First-principles data

r2SCAN meta-GGA predicts that VWSi4 (space group C2/m) (+2% uniaxial strain along [010]) has a volume of 13.1 Å³/atom.
optB86b-vdW gives type-VIII clathrate silicon a volume of 22.3 Å³/atom. As measured, Si (Fd-3m) has a volume of 20.02 Å³/atom (300 K, diffraction).